{"formula": "HfIr3", "sg": "Pm-3m", "xc": "LDA", "DOS within ~0.2 eV of EF [states/eV per atom]": 0.725, "average vF [10⁵ m/s]": 4.873}
{"formula": "Sc3CoC4", "sg": "Immm", "xc": "GGA-PBE", "volume [Å³ per atom]": 11, "measured": "volume = 11.11 Å³/atom (293 K, diffraction)"}
{"formula": "β-Si₃N₄", "case": "+0.5% uniaxial strain parallel to [0001]", "xc": "PBE0@PBE", "calculated direct gap Eg,dir [eV]": 6.604, "measured": "unstrained Si3N4 (cubic spinel, Fd-3m): band gap = 4.8 eV (powder, soft X-ray absorption and emission spectroscopy)"}
{"formula": "NbSe2", "sg": "P63/mmc", "xc": "GFN1-xTB (tight binding)", "DOS within ~0.2 eV of EF [states/eV per atom]": 1.456}